Computed values

| Formula | Symmetry | Case | Method | Remark | Result | expt. |
|---|---|---|---|---|---|---|
| As2S2Te | R3m | - | HSE | - | theoretical lowest direct bandgap 1.256 eV | - |
| CaTaNbO6 | Cm | - | evGW0@r²SCAN | - | theoretical lowest direct bandgap 6.325 eV | - |
| Sc2InN3 | P-3m1 | -2.4% biaxial strain in the (0001) plane | HSE | - | theoretical lowest direct bandgap 3.129 eV | - |
| ordered ZnS0.5Se0.5 | Pmn21 | - | r²SCANh | - | theoretical lowest direct bandgap 2.776 eV | - |
| Zn3S2Te | I-4m2 | +3.6% biaxial strain in the (001) plane, other dimensions held | r²SCANh | - | theoretical lowest direct bandgap 2.034 eV | - |
| Sn2SiGe3 | Cm | - | HSE | - | theoretical lowest direct bandgap 0.369 eV | - |
| HfO6SiSn2 | R3 | - | LDA | - | theoretical lowest direct bandgap 3.172 eV | - |
| GeO3Zn | Amm2 | under uniaxial strain of +1% in the [010] direction | HSE | - | theoretical lowest direct bandgap 3.302 eV | - |
| GaIn3N7Sc3 | R3m | - | HSE | - | theoretical lowest direct bandgap 2.038 eV | - |
| CdMgSe4Zn2 | Amm2 | - | GW (G₀W₀@r²SCAN) | - | theoretical lowest direct bandgap 2.456 eV | - |
| Cd2MgS2Te | P3m1 | at a pressure of 3 GPa | HSE | - | theoretical lowest direct bandgap 1.032 eV | - |
| Ag2Bi2S3Se | C2 | in the Ag2Tl2S3Se lattice | HSE | - | theoretical lowest direct bandgap 1.207 eV | - |
| ClO2Rb | Cmcm | (001) plane strained biaxially by +0.5% | N12-SX | - | theoretical lowest direct bandgap 4.847 eV | - |
| Cu2GaInS4 | I-4 | sheared by +5.4% between the [001] and [110] axes | r²SCAN+D3(BJ)-ATM | - | theoretical lowest direct bandgap 0.768 eV | - |
| Lu2S2Te | Immm | - | PBEsol+D3(BJ) | - | theoretical lowest direct bandgap 2.046 eV | - |
| Pb2SeSn2Te3 | R3m | - | HSE12+SOC | doubtful: the gap is so narrow that the bands may be crossed or inverted | theoretical lowest direct bandgap 0.163 eV | - |
| Cd2Mg2S3Se | P3m1 | - | optB88-vdW | - | theoretical lowest direct bandgap 1.478 eV | - |
| Hg2Zn3Se4Te | R3m | at 4 GPa | r²SCANh | - | theoretical lowest direct bandgap 0.774 eV | - |
| CoNbO3 | R-3 | - | PBEsol+SOC | - | theoretical lowest direct bandgap 0.403 eV | - |
| MoS5SeW2 | Cm | - | r²SCAN+D3(BJ) | - | theoretical lowest direct bandgap 1.672 eV | - |
| MgMoO4 | C2/c | - | HISS | - | theoretical lowest direct bandgap 5.433 eV; mh* (harmonic average over directions) 2.320 mₑ | MgMoO4 (C2/m): band gap 4.97 eV (single crystal, optical absorption edge) |
| CdPb2Se4Sn | R3m | - | DD-PBE0 | - | theoretical lowest direct bandgap 0.476 eV | - |
| Cd5SSe3Te | R3m | under uniaxial strain of -2.4% in the [11-20] direction | HSE | - | theoretical lowest direct bandgap 0.663 eV; strain-induced change in total energy 2.564 meV/atom; uniaxial stress (+ tensile, − compressive) -1.163 GPa | - |
| Br6Cs2Hf | P-3m1 | - | HSE | - | theoretical lowest direct bandgap 4.396 eV | - |